With optB88-vdW, we obtain for AlAsSiSe (P3m1, No. 156) a cell volume per atom of 24.5 A^3/atom.
With r2SCAN, we obtain for BaHOBr (P63mc) a cell volume per atom of 23.8 A^3/atom.
Calculations on Cu<sub>2</sub>Ga<sub>2</sub>SeS<sub>3</sub> (C2, No. 5) with HSEsol yield a cell volume per atom of 19.0 A^3/atom.
Calculations on AlHf<sub>4</sub>N<sub>4</sub> (I4/m, No. 87) (pressure: 4 GPa) with PBEsol yield a cell volume per atom of 11.9 A^3/atom.
With r2SCAN+D4, we obtain for Sr<sub>2</sub>OI<sub>2</sub> (Ibam, No. 72) a cell volume per atom of 31.7 A^3/atom. Experiment gives it a volume of 31.09 Å³/atom (173 K, diffraction).
Calculations on Ag<sub>2</sub>ScGaSSe<sub>3</sub> (P1, No. 1) with PBEsol yield a cell volume per atom of 24.5 A^3/atom.
With MACE-MPA-0 (machine-learned potential), we obtain for ScCoFeGe2 (I-4m2) a cell volume per atom of 14.9 A^3/atom.
Calculations on Cd<sub>3</sub>PBrI<sub>2</sub> (Pm, No. 6) with r2SCAN yield a cell volume per atom of 35.5 A^3/atom.
With r2SCAN+rVV10, we obtain for Bi<sub>2</sub>Br<sub>4</sub>ICl (Cm, No. 8) a cell volume per atom of 36.1 A^3/atom.
Calculations on LaGa<sub>2</sub>Sb (P4/mmm, No. 123) with HSE06 yield a cell volume per atom of 24.1 A^3/atom.
Calculations on delta-Pd<sub>2</sub>Al<sub>3</sub> with HSE06 yield a cell volume per atom of 15.9 A^3/atom.
With PBEsol+D4, we obtain for BrCl (Cmcm, No. 63) (biaxially strained by -0.5% in the (100) plane) (remark: doubtful: it relaxed to a cell whose proportions differ from the given one's by over 8%) a cell volume per atom of 27.2 A^3/atom.
With WC, we obtain for CaMg<sub>2</sub>Bi<sub>2</sub> (P-3m1, No. 164) (pressure: 2 GPa) a cell volume per atom of 28.2 A^3/atom. As measured, CaMg2Bi2 (P-3m1) at ambient pressure has a volume of 29.76 Å³/atom (diffraction).
With r2SCAN, we obtain for cristobalite-type AlPO<sub>4</sub> (I-4, No. 82) (+0.75% [100] uniaxial strain) a cell volume per atom of 15.6 A^3/atom. Experimentally, unstrained AlPO4 (P3121) has a volume of 12.86 Å³/atom (diffraction).
With r2SCAN, we obtain for NaZnSb (P-6m2, No. 187) a cell volume per atom of 27.4 A^3/atom. In the lab, NaZnSb (P4/nmm) shows a volume of 24.61 Å³/atom (diffraction).
With rev-vdW-DF2, we obtain for Ni<sub>5</sub>Si (Cmmm, No. 65) a cell volume per atom of 10.6 A^3/atom.
With rVV10, we obtain for CaYIr<sub>4</sub> (F-43m, No. 216) a cell volume per atom of 18.7 A^3/atom.
With r2SCAN, we obtain for Ga<sub>4</sub>Al<sub>3</sub>N<sub>7</sub> (R3m, No. 160) a cell volume per atom of 11.0 A^3/atom.
With PBEsol, we obtain for Ni<sub>2</sub>CuIn<sub>3</sub> (P-3m1, No. 164) a cell volume per atom of 15.3 A^3/atom.
With CHGNet 0.3.0+D3(BJ) (machine-learned potential), we obtain for ZnTe (-1.2% [110] uniaxial strain) a cell volume per atom of 28.2 A^3/atom. When unstrained ZnTe (F-43m) is measured, the volume is 28.22 Å³/atom (diffraction).
With TM, we obtain for MgRuIrGa (F-43m, No. 216) a cell volume per atom of 13.9 A^3/atom.
With r2SCAN+rVV10, we obtain for HfSn<sub>2</sub>S<sub>6</sub> (R-3, No. 148) (pressure: 1 GPa) a cell volume per atom of 22.3 A^3/atom.
With PBEsol, we obtain for HfCu<sub>3</sub>Se<sub>2</sub>S<sub>2</sub> (Cmm2, No. 35) a cell volume per atom of 21.1 A^3/atom.
With HSE06, we obtain for K<sub>4</sub>PdPtS<sub>4</sub> (Cm, No. 8) a cell volume per atom of 25.1 A^3/atom.
With r2SCAN, we obtain for MgIn₂SeSTe₂ (P1, No. 1) a cell volume per atom of 31.8 A^3/atom.
Calculations on ZnAl3 (Cmmm) with MACE-MPA-0 (machine-learned potential) yield a cell volume per atom of 16.3 A^3/atom.
With HSE12s, we obtain for SrFeCoP<sub>2</sub> (I-4m2, No. 119) a cell volume per atom of 15.9 A^3/atom.
With r2SCAN, we obtain for ZrGe (Cmcm, No. 63) (biaxially strained by +1.5% in the (001) plane) a cell volume per atom of 19.1 A^3/atom.
Calculations on CaLaYZn (I4/mmm, No. 139) with HSE06 yield a cell volume per atom of 32.7 A^3/atom.
With HSE06+D3(BJ), we obtain for ZrSe<sub>5</sub> (Cmcm, No. 63) a cell volume per atom of 24.6 A^3/atom.
With PBEsol, we obtain for Ru<sub>2</sub>Ni (C2/c, No. 15) a cell volume per atom of 12.4 A^3/atom.
Calculations on Ti<sub>4</sub>TaPd<sub>3</sub> (P4/mmm, No. 123) with r2SCAN-L yield a cell volume per atom of 16.2 A^3/atom.